Crystal	Space group	System	expt.	Theory	Remark	Calculated E_gap [eV]
rhombohedral C2 Si1 Zr1	R3m	at 20 GPa	-	r²SCAN	-	1.19
cubic Mg1 S1	Fm-3m	on the lattice of MgSe	-	WC	-	2.45
RuOsSi2	P4/mmm	-	-	LDA	-	0.00
chalcopyrite CuInTe2	-	at 1.5 GPa	CuInTe2 (chalcopyrite, I-42d) at ambient pressure: band gap = 0.95 eV (298 K)	GGA-PBEsol	doubtful: the gap is so narrow that the bands may be crossed or inverted	0.14
CaC2-type YC2	-	-	band gap = 0 eV (CaC2 type (C11a), body-centred tetragonal, a metal, no gap)	LDA	-	0.00
cubic Ag1 As1 Mg1	F-43m	-	-	GGA-PBEsol	-	0.00
cadmoselite (CdSe)	-	-3% biaxial strain in the (0001) plane, other dimensions held	unstrained CdSe (hexagonal, P63mc): band gap = 1.7 eV	HSE06@PBE	-	1.53
AlBP2	P-4m2	-	-	GW (G0W0 from PBE)	-	1.37
tetragonal Al1 As1 B2 P2	I-4m2	+1.5% uniaxial strain along [001], other dimensions held	-	GW (G0W0 from PBE)	-	1.15
LaAgSb2	P4/nmm	-	band gap = 0 eV (a metal, no gap)	revTPSS	-	0.00
hexagonal close-packed Zn	-	+3.6% uniaxial strain along [11-20], other dimensions held	unstrained Zn (P63/mmc): band gap = 0 eV (a metal, no gap)	r²SCAN	-	0.00
tetragonal B1 N1 O4	I-4	-	-	HSE06@PBE	-	9.16
D022 NbAl3	I4/mmm	+2% uniaxial strain along [110]	unstrained NbAl3 (phase not stated): band gap = 0 eV (metallic, no gap)	WC	-	0.00
cubic KTaO3	-	+1.2% biaxial strain in the (001) plane	unstrained KTaO3 (perovskite, Pm-3m): band gap = 3.6 eV	TPSS	-	2.24
orthorhombic Ge1 Si3	Fmm2	-	-	HSE	doubtful: the step to a band edge, which was taken from another method's bands, may not hold here	0.68
rock-salt CsF	Fm-3m	at 3 GPa	CsF (Fm-3m) at ambient pressure: band gap = 9.8 eV (single crystal, direct)	GGA-PBE	-	5.69
gamma′-TaCo3	-	-	-	r²SCAN	-	0.00
6H-SiC	P63mc	started as P63mc	band gap = 3.02 eV (6H, indirect)	GGA-PBEsol	-	1.91
tetragonal B2 P1 Sb1	P-4m2	at 8 GPa	-	PBEsol0	-	1.86
Al1 N1	-	+2.4% uniaxial strain along [1-100]	unstrained Al1 N1 (P63mc): band gap = 6.02 eV	PBEsol0	-	6.02
GaBP2	P3m1	at 1.5 GPa	-	HSE06@PBE	-	0.98
rock-salt CaSe	-	at 4 GPa	CaSe (Fm-3m) at ambient pressure: band gap = 3.85 eV	GW (G0W0 from PBE)	-	3.34
tetragonal Ca1 Pd2 Si2	I4/mmm	on the lattice of SrPd2Si2	-	LDA	-	0.00
tetragonal Ag1 Mo3	P4/mmm	-	-	GGA-PBE	-	0.00
BeS	F-43m	on the lattice of BeSe	unstrained BeS (F-43m): band gap = 5.5 eV	GGA-PBEsol	-	3.24
w-BN	-	-	BN (phase not stated): band gap = 6.0 eV (indirect)	HSE	-	6.54
GaBPSb	P3m1	-1.5% uniaxial strain along [0001]	-	HSE06@PBE	-	1.21
rhombohedral C	R-3m	-2% biaxial strain in the (0001) plane	unstrained C (phase not stated): band gap = 5.48 eV (0 K, indirect)	r2SCAN+rVV10	-	0.00
B2PN	Pmc21	-	-	LDA	-	0.84
wurtzite CdS	P63mc	-	band gap = 2.4 eV (bulk)	LDA	-	0.90
trigonal Al2 Ge2 La1	P-3m1	+1% uniaxial strain along [0001]	unstrained Al2 Ge2 La1 (P-3m1): band gap = 0 eV (a metal, no gap)	AM05	-	0.00
hexagonal As1 Li3	P63/mmc	on the lattice of Li3P	-	GW (G0W0 from PBE)	-	1.19